First-principles data

compound & symmetry & case & theory & conduction band minimum below the vacuum level [eV] & lab value \\
\hline
CsCdAuS2 & Cmme & (111) surface, ending in half a plane of Cs over half a plane of Au, half a plane of Cs and Cd, from the bulk band edges & HSE06 hybrid DFT & 1.67 & - \\
barium arsenide (BaAs2) & Pc & (001) facet, terminated by BaAs over As, from the bulk band edges & HSE06 hybrid DFT & 3.37 & - \\
(101) Bi2OS2 surface & P4/nmm & terminated by BiS over O, from the bulk band edges & HSE06 hybrid DFT & 4.01 & - \\
(201) Ca2Ge7O16 surface & P-4b2 & terminated by O over Ge, from the bulk band edges & HSE06 hybrid DFT & 2.97 & - \\
magnesium cadmium telluride (MgCd4Te5) & I-4m2 & (001) facet, terminated by half a layer of Cd over Te, Cd, Te, Cd, Te and Cd, from the bulk band edges & HSE06 hybrid DFT & 3.76 & - \\
(123) Na4Ge2Se5 surface & P-1 & terminated by 0.5 Se (out of Na4Se5) over Ge, Na4Se4.5 (out of Na4Se5) and Ge, from the bulk band edges & r²SCAN+rVV10 & 3.66 & - \\
(111) Mg3PdO2(BO3)2 surface & C2/m & terminated by O over half a layer of Mg2B2, 2 O, O and MgPd, from the bulk band edges & r2SCAN meta-GGA & 5.10 & - \\
cobalt manganese oxide (CoMnO3) & R-3 & (01-12) facet, terminated by O over O and Co, from the bulk band edges & r²SCAN+U & 4.60 & - \\
(001) Cd2SnSiAs4 surface & I-4 & terminated by half a layer of As over CdSn, from the bulk band edges & r²SCAN+rVV10 & 4.58 & - \\
La5Gd3O12 & P1 & (010) surface, ending in GdO2 over La2O, from the bulk band edges & HSE06 hybrid DFT & -0.03 & - \\
niobium iridium indium antimonide (Nb2Ir2InSb) & I-42d & (001) facet, terminated by half a layer of Ir over Nb2InSb, from the bulk band edges & r2SCAN meta-GGA & 3.96 & - \\
(1-10) Cs2Al2O(PO4)2 surface & P-1 & terminated by O over Cs and P, from the bulk band edges & HSE06 hybrid DFT & 1.20 & - \\
sodium lithium gallium arsenide (Na2LiGaAs2) & Cmce & (110) facet, terminated by Na over As and Li, from the bulk band edges & HSE06 hybrid DFT & 2.78 & - \\
CuCrO2 (cuprous chromite) & P6_3/mmc & (10-10) facet, terminated by CuO2 over 2 Cr, from the bulk band edges & r²SCAN+U & 3.07 & - \\
magnesium zinc platinum oxide (MgZnPtO4) & Imma & (110) facet, terminated by half a layer of Zn over 2 O, from the bulk band edges & HSE06 hybrid DFT & 3.63 & - \\
scandium tungsten oxide (Sc2WO6) & P4_2/mnm & (100) facet, terminated by O over 2 O, from the bulk band edges & r2SCAN meta-GGA & 4.94 & - \\
(010) ZnSnSbP surface & Cc & terminated by Zn over P, from the bulk band edges & r²SCAN+rVV10 & 4.30 & - \\
zinc manganese tantalum oxide (Zn2MnTa2O8) & C2/c & (010) facet, terminated by 2 O over Zn2MnO2 (out of Zn2MnTa2O2), 2 Ta (out of Zn2MnTa2O2) and 4 O, from the bulk band edges & HSE06 hybrid DFT & 1.97 & - \\
MoTe2 & P63mc & (0001) surface, ending in Te over Mo, Te and Te, from the bulk band edges & HSE06 hybrid DFT & 3.94 & MoTe2 (P63/mmc): electron affinity 4.14 eV (film, 5.6 nm, UPS valence edge combined with the Tauc gap) \\
(100) Ca3AsN surface & Pnma & terminated by Ca over CaAsN, from the bulk band edges & r2SCAN meta-GGA & 0.64 & - \\
(11-1) Ag4MnGe2S7 surface & Cc & terminated by S over Ag, from the bulk band edges & r2SCAN meta-GGA & 4.45 & - \\
strontium nickel scandium oxide (Sr3NiScO6) & C2/c & (11-1) facet, terminated by 2 Sr over O, from the bulk band edges & HSE06 hybrid DFT & 1.51 & - \\
(001) FeSeS surface & Pmn2_1 & terminated by Se over Fe, from the bulk band edges & HSE06 hybrid DFT & 4.33 & - \\
zirconium ruthenium antimonide (Zr2Ru3Sb2) & R3m & (10-11) facet, terminated by half a layer of Sb over Ru, Zr, Ru, Sb and Ru, from the bulk band edges & r2SCAN meta-GGA & 3.19 & - \\